First-principles data

r²SCAN, of the electrons alone, at long wavelengths gives ordered Mg<sub>0.4</sub>Cd<sub>0.2</sub>Zn<sub>0.4</sub>Te (space group #5) a birefringence of 0.016 and a refractive index of 2.538. r²SCAN, of the electrons alone, at long wavelengths predicts that ordered GaSe<sub>0.75</sub>S<sub>0.25</sub> (space group #186) has a birefringence of 0.352 and a refractive index of 2.557. Experimentally, GaSe0.75S0.25 (alloy, P-6m2) has a refractive index of 2.78 (in the basal plane, 300 K, near-normal reflectance). r²SCANh, of the electrons alone, at long wavelengths gives CaV<sub>2</sub>O<sub>6</sub> (space group #12) a birefringence of 0.199 and a refractive index of 1.881. r²SCAN0, of the electrons alone, at long wavelengths predicts that TlBH4 (space group F-43m) has a birefringence of 0.000 and a refractive index of 1.815. r²SCAN, of the electrons alone, at long wavelengths predicts that Na<sub>2</sub>Zr(OH)<sub>6</sub> (space group #146) has a birefringence of 0.037 and a refractive index of 1.644. r²SCAN, of the electrons alone, at long wavelengths predicts that Rb<sub>2</sub>CdSnO<sub>4</sub> (space group #82) has a birefringence of 0.036 and a refractive index of 1.818. HSEsol, of the electrons alone, at long wavelengths predicts that CsErS<sub>2</sub> (space group #166) has a birefringence of 0.110 and a refractive index of 2.156. HSEsol, of the electrons alone, at long wavelengths predicts that CsErTe<sub>2</sub> (space group #194) has a birefringence of 0.233 and a refractive index of 2.431. r²SCANh, of the electrons alone, at long wavelengths predicts that AsSe<sub>2</sub> (space group #5) has a birefringence of 0.781 and a refractive index of 2.650. r²SCAN, of the electrons alone, at long wavelengths predicts that wurtz-stannite Ag<sub>2</sub>CdGeS<sub>4</sub> has a birefringence of 0.092 and a refractive index of 2.508. HSE06, on the structure from r²SCAN+U, of the electrons alone, at long wavelengths predicts that Li2NiSiO4 (space group Pmn21) has a birefringence of 0.086 and a refractive index of 1.715. HSEsol, of the electrons alone, at long wavelengths predicts that Li<sub>2</sub>MgGeTe<sub>4</sub> (space group #82) has a birefringence of 0.090 and a refractive index of 2.431.